DFT results

TiMoCo4 [P-6m2]
functional: SevenNet-l3i5 (machine-learned potential)
atomic volume: 12.2 Å³ per atom

HfNbC$_2$ [R-3m, no. 166], constrained to the TaNbC$_2$ lattice
functional: r2SCAN meta-GGA
average nearest-neighbour interatomic distance: 2.231 angstrom
mean Hf-site bond distance (CN = 6): 2.257 angstrom

orthorhombic platinum monogermanide, (001) biaxial strain, ε = +1.6%
functional: DFT-LDA
electronic density of states near the Fermi level (within about 0.2 eV): 0.249 states/eV per atom

sodium iodide [Fm-3m, no. 225], (111) biaxial strain, ε = -1%
functional: AM05
electron band mass: 0.27 m₀

MnFe$_2$Pd$_2$Ni$_7$ [Pmm2, no. 25], uniaxial [010] strain of +1.6%, laterally clamped
functional: DFT (PBE)
total magnetic moment per atom: 1.22 μ_B/atom

GaAlNP [P3m1, no. 156], uniaxial strain ∥ [11-20]: +1.2%
functional: PET-OMat-S (machine-learned potential)
lowest zone-center optical phonon frequency (negative if imaginary): 108.5 cm⁻¹

PdAs$_6$H$_{12}$O$_4$ [C2/m, no. 12]
functional: DFT (PBEsol)
remark: doubtful: it includes the strain energy of another functional's geometry
formation energy per atom: -0.22 eV/atom

antifluorite lithium oxide, (111) biaxial strain, ε = -2%
functional: HSE06@PBE
calculated E$_g$ (direct): 7.354 eV

rh-indium oxide
functional: r2SCAN meta-GGA
calculated band gap: 1.85 eV
expt.: optical gap 3.7 eV (corundum (α))

Fe3Co2Pd2 [R3m], -1.2% uniaxial strain along [0001]
functional: SevenNet-0 (machine-learned potential)
atomic volume: 13.2 Å³ per atom

NaAg3I4 [P-43m]
functional: DFT (PBEsol)
lowest zone-center optical phonon frequency (negative if imaginary): 24.42 cm⁻¹
orientationally averaged electronic relative permittivity ε$_r$,∞: 4.560

TaNbP2 [Cm], at 12 GPa
functional: HSE06 hybrid DFT
calculated band gap: 0.00 eV

Sr2LaCr2O7 [I4mm]
functional: PBE+U
formation energy per atom: -2.92 eV/atom

B$_2$NP [R3m, no. 160], (11-20) biaxial strain, ε = -0.8%
functional: DFT (PBEsol)
atomic volume: 8.6 Å³ per atom

GeSi$_2$ [Cm, no. 8]
functional: vdW-DF-cx
remark: doubtful
electron band mass: 0.29 m₀

ordered GaSe$_{0.625}$S$_{0.375}$ [P3m1, no. 156]
functional: SevenNet-0+D3(BJ) (machine-learned potential)
formation energy per atom: -0.62 eV/atom

HfZrN2 [P3m1]
functional: DFT (PBE)
electronic density of states near the Fermi level (within about 0.4 eV): 0.263 states/eV per atom

AuCuSn$_2$ [P-3m1, no. 164], uniaxial strain ∥ [0001]: -3.6%
functional: DFT (PBEsol)
electronic density of states near the Fermi level (within about 0.2 eV): 0.315 states/eV per atom
mean magnitude of the group velocity on the Fermi surface: 11.48 10⁵ m/s
σ (uniaxial, tension positive): -6.356 GPa

CdCl2-type nickel chloride, (0001) biaxial strain, ε = -3%
functional: MACE-MPA-0+D3(BJ) (machine-learned potential)
E$_{strained}$ − E$_{unstrained}$: 17.41 meV per atom
mean in-plane normal stress in the tension-positive convention: -4.764 GPa

AlB$_2$N$_3$ [Cmcm, no. 63]
functional: PET-MAD-S 1.6 (machine-learned potential)
remark: doubtful: it includes the strain energy of another functional's geometry
formation energy per atom: -1.08 eV/atom

xanthoconite silver thioarsenite, uniaxial strain ∥ [001]: -3%
functional: r2SCAN meta-GGA
maximum first-shell Ag–neighbour separation r$_{max}$: 2.578 angstrom
avg. transverse strain ε$_T$: 1.131 %

wurtzite gallium antimonide, at p = 4 GPa
functional: DFT (PBEsol)
(V − V$_0$)/V$_0$: -6.429 %

Sn$_3$ZnO$_4$, sheet
functional: DFT (PBE)
remark: doubtful
electron affinity (EA): 2.48 eV

2H-tin disulfide [P-3m1, no. 164], at p = 4.5 GPa
functional: PBE+D3(BJ)
ε(0): 17.3
expt.: SnS2 (P-3m1) at ambient pressure: static permittivity 6.2 (along c, infrared reflectivity)

Mn$_5$Co$_4$Ni [P4/mmm, no. 123]
functional: DFT (PBE)
total magnetic moment per atom: 2.04 μ_B/atom

Mg$_2$SnGeO$_6$ [R3, no. 146]
functional: SevenNet-l3i5 (machine-learned potential)
lowest zone-center optical phonon frequency (negative if imaginary): 160.9 cm⁻¹

MoReTe$_4$, sheet
functional: r2SCAN+rVV10
electronic density of states near the Fermi level (within about 0.2 eV): 0.331 states/eV per atom

FeRuCo$_6$Si$_8$ [R3, no. 146]
functional: DFT (PBEsol)
maximum atom-resolved spin moment: 0.423 μB

In$_2$AlAsSb$_2$ [P3m1, no. 156], constrained to the Ga$_2$AlAsSb$_2$ lattice
functional: r2SCAN meta-GGA
calculated E$_g$ (direct): 0.226 eV

SrLaFe$_2$O$_6$ [P4/mmm, no. 123], uniaxial strain ∥ [001]: -1%
functional: DFT (PBEsol)
electronic density of states near the Fermi level (within about 0.2 eV): 0.319 states/eV per atom
spin polarization near E$_F$: -50.09 %
maximum atom-resolved spin moment: 2.668 μB
E$_{strained}$ − E$_{unstrained}$: 0.915 meV per atom
σ (uniaxial, tension positive): -2.572 GPa

HgAl$_2$S$_4$ [I-4, no. 82], at p = 2 GPa
functional: DFT (PBE)
atomic volume: 22.3 Å³ per atom
expt.: HgAl2S4 (I-4) at ambient pressure: volume 22.07 Å³/atom (diffraction)

PtCo$_3$SiS$_2$ [R-3m, no. 166]
functional: DFT-LDA
remark: doubtful: it includes the strain energy of another functional's geometry
formation energy per atom: -0.21 eV/atom